Calculations on ordered LaAl₀.₅Ga₀.₅ (No. 6) with HSE yield a volume of 29.1 Å3/atom. Calculations on tolovkite (IrSbS) with GGA-PBEsol yield a volume of 18.2 Å3/atom. Measurements on IrSbS (Pca21) find a volume of 18.23 Å³/atom (diffraction).